Computed values

| crystal | space group | system | lab value | theory | remark | theoretical energy gap [eV] |
|---|---|---|---|---|---|---|
| C5H5BrClN | Pca21 | at 1.5 GPa | - | HISS | - | 4.5 |
| C51H33Cl3O4S4 | P1 | at 2 GPa | - | GW (G0W0@PBEsol) | - | 4.3 |
| tetragonal Fe₄PtPd₃ | P4/mmm | at the lattice parameters of Fe₄CoPd₃ | - | HISS | - | 0.0 |
| orthorhombic ZrNb | Pmm2 | - | - | HISS | - | 0.0 |
| Zn2SSe | Cm | -0.5% uniaxial strain along [100] | - | HSE06@PBE | - | 2.7 |
| C18H12F4 | P-1 | +2% uniaxial strain along [010], other dimensions held | - | rVV10 | - | 1.4 |
| C3H5NTe2 | P-1 | at 4 GPa | - | HSE06+D3 | - | 2.0 |
| triclinic Li₂HPS₄ | P1 | - | - | B3LYP | - | 4.0 |
| tetragonal Sc₅Co₄Sn | P4/mmm | - | - | PBEsol | - | 0.0 |
| orthorhombic Bi₂TeO₆ | Aea2 | (001)-plane biaxial strain: +1.5%, cell clamped out of plane | - | HSE06 | - | 2.6 |
| NaScS2 | R-3m | +3% uniaxial strain along [11-20] | - | HSE06 | - | 2.7 |
| triclinic C₃₂H₁₆B₂Co₂O₈ | P1̄ | +2.4% [100] uniaxial strain | - | DSH | - | 4.3 |
| orthorhombic Sr₂Rh₂Fe | Immm | - | - | PBEsol | not the ground state | 0.0 |
| monoclinic Ag₃P₁₁ | Cm | at p = 1.5 GPa | - | HSEsol | - | 1.4 |
| delafossite copper indium oxide | - | -1.5% [11̄00] uniaxial strain | - | HSE06 | - | 1.7 |
| monoclinic C₁₂H₁₂O₄ | C2/m | at p = 3 GPa | - | DD-r2SCANH | - | 7.5 |
| tetragonal Rb₂NaLaF₆ | I4/m | - | - | HSE06 | - | 8.4 |
| orthorhombic BaCaMg₄P₄ | Cmmm | - | - | BEEF-vdW | - | 0.8 |
| rhombohedral LaGaO3 | R-3c | at 4.5 GPa | LaGaO3 (orthorhombic perovskite, Pnma) at ambient pressure: band gap = 4.4 eV | r2SCAN | - | 4.7 |
| monoclinic ordered CdS₀.₇₅Se₀.₂₅ | Pm | under +1.5% shear between [100] and [001] | - | Hartree-Fock | - | 8.1 |
| trigonal Pt₃Ni₄Ge₄ | P3m1 | +0.8% [0001] uniaxial strain | - | PBEsol | - | 0.0 |
| Mg4Pb | P-3m1 | - | - | HSE06 | - | 0.0 |
| cubic TaPt₃ | Pm3̄m | ε_biax = -1% in the (110) plane | - | HSE06 | - | 0.0 |
| Si4GeSn3 | P3m1 | -1.6% biaxial strain in the (0001) plane | - | N12 | - | 0.0 |
| MgTlAlTe4 | I-4 | - | - | HSE06 | - | 1.2 |
| gamma-nitrogen | - | - | N2 (Pa-3): optical gap = 8.5 eV (film, 6 K, VUV absorption) | LDA | - | 5.8 |
| gray arsenic | R3̄m | - | As (Cmce): band gap = 0.29 eV (quoted from a scanning tunnelling study) | TM | - | 0.0 |
| alpha-silver gallium oxide | - | +1.6% [0001] uniaxial strain | unstrained AgGaO2 (α, delafossite, R-3m): band gap = 2.38 eV | HSE06 | - | 1.9 |
| monoclinic chromium selenide bromide | C2/m | - | - | LDA | - | 0.4 |
| cubic antiperovskite Ca3GeO | Pm-3m | +1% biaxial strain in the (001) plane | unstrained Ca3GeO (Imma): band gap = 0.8 eV (powder, diffuse reflectance) | HSE12s | - | 0.4 |
| tetragonal Cs₂NbO₃F | I4mm | - | - | LAK | - | 2.0 |
| monoclinic Rb₂LiI₃Br₆ | C2/m | - | - | LDA (VWN) | - | 1.7 |